Compound & Symmetry & System & Theory & Remark & V/N [Å3/atom] & measured \\
\hline
ordered ScGa0.5Al0.5O3 & #8 & - & PET-OMat-S (machine-learned potential) & - & 11.4 & - \\
PbFCl & #194 & -0.5% strain applied along the [0001] axis & PET-MAD-S 1.6 (machine-learned potential) & - & 21.2 & unstrained PbFCl (P4/nmm): volume = 20.32 Å³/atom (diffraction) \\
In2Cu & Fm-3m & +0.8% uniaxial strain along [001] & LDA & - & 20.0 & - \\
Ba2SrHf3O9 & #123 & - & r2SCAN & - & 14.2 & - \\
Cs4NiAu6Ge2 & R-3m & - & PBE & - & 28.9 & - \\
Mn3Ni3Sn2 & #6 & -1.2% strain applied along the [100] axis & MACE-MPA-0 (machine-learned potential) & - & 14.2 & - \\
orthorhombic zinc silicon nitride & #33 & pressure: 20 GPa & PBEsol & - & 9.5 & - \\
Sn6SeTe5 & #10 & - & PBEsol & - & 30.3 & - \\
HfTiSe4 & P21/m & - & r2SCAN & - & 22.0 & - \\
aluminum nitride & - & under biaxial strain of -1.5% in the (0001) plane & PET-OMAD-S+D3(BJ) (machine-learned potential) & - & 10.1 & unstrained AlN (P63mc): volume = 10.43 Å³/atom (diffraction) \\
Ge6SSe3Te2 & #12 & - & r2SCAN & - & 23.3 & - \\
TaNbO5 & #6 & - & vdW-DF-C09 & - & 13.9 & - \\
SrPbHfTiO6 & #47 & under biaxial strain of +1.5% in the (001) plane & PBEsol & - & 13.1 & - \\
TiTa8AlC6 & #187 & - & PET-OMat-S (machine-learned potential) & - & 13.1 & - \\
ordered Ge0.75Si0.25 & #160 & - & PBEsol & - & 22.5 & - \\
WC-type vanadium carbide & - & under biaxial strain of -2% in the (0001) plane & r2SCAN & - & 9.0 & unstrained VC (Fm-3m): volume = 9.14 Å³/atom (diffraction) \\
ordered In0.5Ga0.5P0.5As0.5 & #24 & - & PBE & - & 25.4 & - \\
AgMn4O8 & #166 & - & MACE-MPA-0 (machine-learned potential) & - & 13.6 & - \\
In3AsSb2 & #44 & +1.5% strain applied along the [100] axis & MACE-MPA-0 (machine-learned potential) & - & 34.1 & - \\
YSc2AlN4 & #8 & - & PBEsol & - & 11.3 & - \\
MnGa & #221 & - & SevenNet-l3i5 (machine-learned potential) & not the ground state & 13.0 & - \\
δ-titanium hydride & - & under biaxial strain of -1.5% in the (110) plane & r2SCAN & - & 7.1 & unstrained TiH2 (Fm-3m): volume = 7.25 Å³/atom (diffraction) \\
rock-salt zirconium nitride & - & under biaxial strain of +1.2% in the (001) plane & r2SCAN & - & 12.3 & unstrained ZrN (Fm-3m): volume = 11.99 Å³/atom (diffraction) \\
LiBiZr2Se6 & #25 & - & PBEsol & - & 28.5 & - \\